compound, space group, case, functional, remark, calculated band gap Eg [eV], expt.
Na2US3, C2/m, -, DFT-PBEsol, -, 0.00, -
MgIn2HfN4, P2/m, -, SOGGA, -, 1.63, -
Mg3Co4Ga, P4/mmm, in the Mg3Rh4Ga lattice, DFT-r2SCAN, -, 0.00, -
Co2BO3F, R-3c, -, B3LYP, not the ground state, 4.45, -
Mg7SnO8, R-3m, -, DFT-HSE06, -, 0.66, -
BaCuPS4, I-4, "biaxial ε∥ = +1.5%, (001) plane", DFT-HSE06, -, 3.43, -
C22H12S2, P21, at 6 GPa, M06-SX, -, 1.82, -
V2S3Se, P3m1, in the Cr2S3Se lattice, vdW-DF-cx, -, 0.00, -
YAu3B2, P6/mmm, -, DFT (LDA), -, 0.00, -
ScMnPb, Pnma, -, PBEsol+DMFT, -, 0.00, -
wurtzite BeO, P63mc, -2.4% strain applied along the [1-100] axis, HSE12s, -, 10.13, "unstrained BeO (wurtzite, P63mc): band gap 10.6 eV"
MgCdSeTe, R3m, "biaxial ε∥ = +2%, (10-10) plane", evGW0@PBEsol, -, 1.70, -